First-principles data

| Crystal | Symmetry | Case | Theory | Remark | Result | experimental value |
|---|---|---|---|---|---|---|
| SiO2 | P6222 | +1% biaxial strain in the (0001) plane | PBE | - | perpendicular strain ε⊥ along the (0001) normal -1.200 % | - |
| NiSi2 | Fm-3m | +1.5% biaxial strain in the (001) plane | PBE | - | volume 13.6 A^3/atom | unstrained NiSi2 (Fm-3m): volume = 13.17 Å³/atom (diffraction) |
| AgNiP | Pnma | - | PBE | - | density of states within about 0.4 eV of the Fermi energy 0.493 states/eV per atom | - |
| Sr2RuGeO6 | I4/m | on the lattice of Sr2RuSnO6 | r²SCAN | - | net spin moment 0.20 μ_B/atom | - |
| rock-salt cesium chloride | - | under an applied pressure of 3 GPa | PBEsol | without LO-TO splitting | highest-frequency Γ mode without LO–TO splitting 137 cm-1 | CsCl (Pm-3m): highest zone-centre phonon = 101 cm⁻¹ (film, far-infrared transmission) |
| rhombohedral yttrium scandate | R3c | - | HSE06 | - | calculated Eg^dir 6.323 eV | - |
| rhombohedral GST124 | R-3m | +0.5% (0001) biaxial strain | MACE-MPA-0 (machine-learned potential) | - | volume 30.5 A^3/atom | - |
| L21 MnAu2Al | - | - | LDA | - | net spin moment 0.91 μ_B/atom | saturation moment per atom = 0.775 μB |
| monoclinic GaAlO3 | Cm | -0.75% (001) biaxial strain | PBEsol | - | volume 9.9 A^3/atom | - |
| cubic KAlZr2O6 | Fm-3m | - | MACE-MPA-0 (machine-learned potential) | - | volume 14.7 A^3/atom | - |
| orthorhombic ordered Al0.5Ga0.5As | Pmn21 | - | PBEsol+D3 | - | volume 22.8 A^3/atom | - |
| orthorhombic Cr3Fe3Ge2 | Amm2 | - | PBE | doubtful: it includes the strain energy of another functional's geometry | ΔEf 0.03 eV/atom | - |
| tetragonal Na2NiCl4 | I41/amd | +3% (001) biaxial strain | PBEsol | doubtful | spin polarization around the Fermi energy -99.57 % | - |
| hexagonal CsMgCl3 | P63/mmc | -4.5% biaxial strain in the (0001) plane | PBE | - | volume 27.6 A^3/atom | - |
| 4H-silicon carbide | - | P63mc (form 1) before relaxation | PET-MAD-S 1.6 (machine-learned potential) | doubtful: it includes the strain energy of another functional's geometry | ΔEf -0.34 eV/atom | formation enthalpy = -0.345 eV/atom (4H) |
| orthorhombic europium(II) hydride | Pnma | +1.5% (001) biaxial strain | PBEsol | - | net spin moment 2.33 μ_B/atom | - |
| trigonal ordered SnS1.5Se0.5 | P3m1 | - | PET-MAD-S 1.6+D3(BJ) (machine-learned potential) | - | volume 23.8 A^3/atom | - |
| rhombohedral scandium monochloride | R-3m | - | r²SCAN+D3(BJ) | - | ρ_calc 2.878 g cm⁻³; average nearest-neighbour interatomic distance 2.572 Å; lattice parameter a 3.500 Å; length of lattice vector c 26.23 Å; Sc-site bond length averaged over the 3 nearest neighbours 2.572 Å | a = 3.473, c = 26.71 Å (single crystal, X-ray diffraction) |
| SmRh2InBi | I4mm | - | PET-OMat-S (machine-learned potential) | - | GH 15.98 GPa; E_Hill 44.36 GPa; C11 75.87 GPa; C12 61.43 GPa; C13 54.46 GPa; C33 104.0 GPa | - |
| double perovskite Ca2TiSiO6 | - | +4.5% (001) biaxial strain | r²SCAN | - | volume 10.8 A^3/atom | unstrained Ca2TiSiO6 (Fm-3m): volume = 10.17 Å³/atom (diffraction) |
| LaAlO3 | I4/mcm | - | r²SCAN | - | calculated band gap 4.06 eV | LaAlO3 (perovskite, R-3c): band gap = 5.6 eV |
| NaLuTi2O6 | Amm2 | at 7.5 GPa | PBE | - | reciprocal of the direction-averaged inverse hole effective mass 1.454 m_e | - |
| antifluorite lithium selenide | - | - | HSE06@PBE | - | calculated Eg^dir 4.292 eV | - |
| monoclinic Y2GeHfO7 | Cm | - | HSE03 | - | calculated band gap 5.61 eV | - |
| monoclinic ordered TiSi0.5Ge0.5 | P21/m | - | PBE | - | calculated band gap 0.00 eV | - |
| greenockite (cadmium sulfide) | - | biaxially strained by -2.4% in the (0001) plane, cell otherwise fixed | Stillinger-Weber (force field) | - | lowest Γ-point phonon frequency excluding acoustic modes (imaginary reported as negative) 98.28 cm-1 | - |
| trigonal Ta2NbMoP4 | P3m1 | +1.5% (0001) biaxial strain | r²SCAN | - | density of states within about 0.2 eV of the Fermi energy 0.285 states/eV per atom; E(ε) − E(0) 6.274 meV atom⁻¹; mean in-plane normal stress in the tension-positive convention 4.554 GPa | - |
| zinc-blende ZnS | F-43m | - | PET-OMat-S (machine-learned potential) | - | highest Gamma-point phonon wavenumber of the calculated cell 311.5 cm-1 | - |
| PdSb2 | C2/c | - | PBEsol | - | volume 24.7 A^3/atom | PdSb2 (Pa-3): volume = 22.51 Å³/atom (diffraction) |
| wurtzite AlAs | P63mc | -3% biaxial strain in the (10-10) plane | PBEsol | without LO-TO splitting | highest-frequency Γ mode without LO–TO splitting 380 cm-1 | unstrained AlAs (zinc blende, F-43m): highest zone-centre phonon = 363 cm⁻¹ (Raman) |
| tetragonal HfW2MoN2 | P4mm | - | LDA | - | density of states within about 0.2 eV of the Fermi energy 0.328 states/eV per atom | - |
| tetragonal PZT 50/50 | P4mm | +1.6% (001) biaxial strain | AM05 | - | E(ε) − E(0) 3.451 meV atom⁻¹; mean in-plane normal stress in the tension-positive convention 2.740 GPa | - |